Compound, Symmetry, Case, Theory, Vacuum work function [eV], lab value
Pt6Si5 (platinum silicide), P21/m, (2 1 -3) surface plane, DFT (r2SCAN), 5.1, -
TaNiGe (tantalum nickel germanide), Pnma, "(0 1 3) surface plane, non-spin-polarized", DFT (r2SCAN), 4.5, -
Y2InN (yttrium indium nitride), Cmcm, (0 4 1) surface plane, DFT (r2SCAN), 3.6, -
intermetallic K2InGaSn4(0 1 0) slab, Cc, -, r²SCAN+rVV10, 3.0, -
intermetallic TiNiZn2(2 1 1) slab, Fm-3m, non-spin-polarized, DFT (r2SCAN), 4.3, -
intermetallic HfPtZn2(3 1 1) slab, Fm-3m, -, DFT (r2SCAN), 4.3, -
Pd8Pt2Ga, C2/m, (31-1) surface, DFT (r2SCAN), 5.0, -
Y6SbS6(02-21) slab, R-3, -, DFT (r2SCAN), 3.0, -
Fe3Be2Si3 (iron beryllium silicide), P4/mmm, "(1 1 2) surface plane, non-spin-polarized", DFT (PBEsol), 4.8, -
MgPt5Si, P4/mmm, (001) surface, DFT (r2SCAN), 5.0, -
D03 Ta3W(1 1 0) slab, -, -, DFT (r2SCAN), 4.8, -
WMo2Sb4AsTe2(1 0 0) slab, I4/mmm, -, r²SCAN+rVV10, 4.7, -
Zr2Tc2C3 (zirconium technetium carbide), C2/m, (3 1 -1) surface plane, DFT (PBEsol), 3.9, -
RbZn2Sb2, P-3m1, (10-10) surface, DFT (r2SCAN), 3.4, -
intermetallic ErTaRu2(1 1 0) slab, Fm-3m, -, DFT (r2SCAN), 3.9, -
Y2Bi3Te (yttrium bismuth telluride), P4/nmm, "(0 0 1) surface plane, alternative termination", r²SCAN+rVV10, 4.5, -
RuRhAl2, Fm-3m, (210) surface, DFT (PBEsol), 4.4, -
LiAg3, Pm-3m, (221) surface, DFT (r2SCAN), 3.9, -
Zr2Co6B (zirconium cobalt boride), Fm-3m, (1 1 0) surface plane, DFT (r2SCAN), 4.4, -
rutile-type CrO2(3 0 1) slab, -, -, DFT (r2SCAN), 6.7, -
V6IrSi, F4132, (100) surface, DFT (r2SCAN), 4.2, -
intermetallic WPt(1 0 0) slab, Pmma, -, DFT (r2SCAN), 5.3, -
La6TiRu2N9 (lanthanum titanium ruthenium nitride), Immm, (0 3 1) surface plane, DFT (r2SCAN), 2.1, -
intermetallic Cu3In7(2 1 1) slab, Im-3m, -, DFT (r2SCAN), 4.1, -
Nd3MoCr2B12 (neodymium molybdenum chromium boride), C2/m, (2 2 3) surface plane, DFT (r2SCAN), 3.6, -
ThCr2Si2-type ScCo2Si2(0 0 1) slab, -, non-spin-polarized, DFT (PBEsol), 3.3, -
Ni2Be3Si (nickel beryllium silicide), P-3m1, "(0001) surface plane, non-spin-polarized", DFT (PBEsol), 4.4, -
intermetallic TiNb2(11-20) slab, P-3m1, -, r²SCAN+rVV10, 4.5, -
intermetallic Co5Pt(1 3 1) slab, Cmmm, -, DFT (r2SCAN), 5.0, -
AcSn3, Pm-3m, (110) surface, DFT-LDA, 3.9, -
intermetallic Fe2CoNi(1 1 -3) slab, P2/m, -, DFT (r2SCAN), 4.8, -
TaSi2 (tantalum silicide), I4/mmm, (2 1 1) surface plane, DFT (r2SCAN), 4.5, TaSi2 (P6422): work function 4.75 eV